Computed values

r²SCAN, Reuss's bound at 300 K run on chalcopyrite CuGaS2 finished: incompressibility = 82 GPa [observed: bulk modulus = 97 GPa (chalcopyrite)]
DFT (r2SCAN) run on Fe4O5 (Cmcm) finished: incompressibility = 204 GPa [observed: bulk modulus = 190 GPa (single-crystal and powder X-ray diffraction in neon)]
RPA run on rutile (TiO2), on the r2SCAN structure finished: incompressibility = 227 GPa [observed: bulk modulus = 222 GPa (rutile, isothermal, K' fixed at 4, high-pressure compression)]
HSE06+D3, Reuss's bound, as under hydrostatic pressure run on calcite-type CoCO3 (remark: D3 may have made this false) finished: incompressibility = 130 GPa [observed: bulk modulus = 125 GPa]
MS2 run on α-Ti finished: incompressibility = 122 GPa [observed: bulk modulus = 104 GPa (293 K)]
PBEsol, Reuss's bound at 300 K, on the crystal relaxed again in that run on MgCu2-type CaAl2 finished: incompressibility = 56 GPa [observed: bulk modulus = 47 GPa]
BLYP run on Mn2SiO4 (Pnma) finished: incompressibility = 107 GPa [observed: bulk modulus = 128.8 GPa (olivine, single crystal, 298 K, adiabatic, Hill average of single-crystal constants, resonance)]
DFT (PBEsol) run on monoclinic ZnWO4 (No. 13) finished: incompressibility = 157 GPa [observed: bulk modulus = 145 GPa (wolframite, powder, high-pressure x-ray diffraction)]